DFT results

formula  space group  system  theory  remark  result  experiment
MnGa₂SiO₆  P-6m2  at 3 GPa  GGA-PBEsol  -  length of lattice vector a 3.138 Å; c-axis lattice parameter 11.98 Å; mass density 5.177 g/cc; ⟨dNN⟩ 1.839 Å; shortest Si–neighbor distance in the first coordination shell 1.706 Å; distance from Si to its farthest first-shell neighbor 1.812 Å  -
CsGeI3  Pm-3m  on the lattice of CsSnI3  GW (G₀W₀@PBE)  -  calculated Eg (direct) 1.334 eV  unstrained CsGeI3 (R3m): band gap 1.53 eV
hexagonal WO₃  P6/mmm  at 1.5 GPa  GGA-PBEsol  -  conduction-band effective mass 0.24 m_0  WO3 (P21/c) at ambient pressure: electron mass 0.9 m_e (298 K, approximate value)
LiBiS₃  R-3c  -  HSE06+D3(BJ)-ATM  -  calculated band-gap energy 0.0 eV  -
GeSb2Te4  R3m  -  rev-vdW-DF2  -  mean atomic volume 31 Å^3/atom  -
FeIrNi₂  Fm-3m  -  WC  doubtful  electronic DOS in a window of about ±0.2 eV centered on the Fermi energy 1.455 states/eV per atom; average electron speed at the Fermi level 2.955 10⁵ m/s  -
SiGe  Cm  -  LDA  -  mean atomic volume 21 Å^3/atom  -
Al₄TeSe₂S  P3m1  -  r2SCAN+D3(BJ)  -  lowest optical-branch frequency at the BZ center (negative for an imaginary mode) 21.98 cm⁻¹  -
InSbTe₃  -  nanosheet, biaxial in-plane strain ε = -2%  GGA-PBE  doubtful  EA 4.4 eV  -
AlGa5P6  Cm  -  HSE06@PBE  -  calculated Eg (direct) 2.585 eV  -
FeCoNi2  Pmm2  +1.6% biaxial strain in the (010) plane  GGA-PBEsol  -  mean atomic volume 11 Å^3/atom  -
K₂CoPdF₆  P4/mmm  in the K₂CoNiF₆ lattice  LDA  doubtful: a missing or small moment may come from starting with too little spin, or none  electronic DOS in a window of about ±0.2 eV centered on the Fermi energy 0.601 states/eV per atom; spin polarisation in the vicinity of the Fermi level -67.12 %  -
RbGdZnF6  P21/m  -  PBE+U  -  total magnetic moment per atom 0.8 μ_B/atom  -
InGa₂AlO₆  Cm  -  SevenNet-l3i5+D3(BJ) (machine-learned potential)  -  E_f -2.0 eV/atom  -
Lu₂GaBiO₆  P-6m2  -  MACE-MPA-0+D3(BJ) (machine-learned potential)  -  mean atomic volume 14 Å^3/atom  -
Na6GeSe  P-6m2  -  MACE-MPA-0 (machine-learned potential)  -  E_f -0.4 eV/atom  -
HAlO₂  Pa-3  relaxed from P213  GGA-PBEsol  -  mean atomic volume 7 Å^3/atom  HAlO2 (Pnma): volume 7.38 Å³/atom (diffraction)
NbCuBr₂F  P2/m  -  AM05+U  doubtful: a missing or small moment may come from starting with too little spin, or none  electronic DOS in a window of about ±0.2 eV centered on the Fermi energy 0.848 states/eV per atom  -
TiSiTe  -  nanosheet  LDA  -  work function Φ 5.0 eV  -
Al2PAs  P3m1  +2.4% biaxial strain in the (0001) plane  GGA-PBE  -  elastic strain energy 12.81 meV atom⁻¹; mean biaxial stress (tension positive) 3.761 GPa  -
α-Si3N4  P31c  +3% biaxial strain in the (11-20) plane, other dimensions held  GGA-PBEsol  -  conduction-band effective mass 0.40 m_0  Si3N4 (amorphous): electron mass 0.5 m_e (film, approximate value)
In₂GeSiO₇  Cm  +1.2% biaxial strain parallel to (001)  GGA-PBEsol  -  distance from In to its farthest first-shell neighbor 2.268 Å; strain component in the direction normal to (001) -1.246 %  -
ordered NbAs₀.₅P₀.₅  Pc  at 12 GPa  GGA-PBE  -  length of lattice vector a 4.743 Å; cell length b 4.743 Å; c-axis lattice parameter 6.109 Å; mass density 7.650 g/cc; ⟨dNN⟩ 2.518 Å; shortest As–neighbor distance in the first coordination shell 2.536 Å  -
MoZrC₂  P6₃mc  at 6 GPa  GGA-PBE  -  length of lattice vector a 3.615 Å; c-axis lattice parameter 9.687 Å; mass density 6.398 g/cc; ⟨dNN⟩ 2.013 Å; average Zr-site bond length (4 nearest neighbors) 2.178 Å  -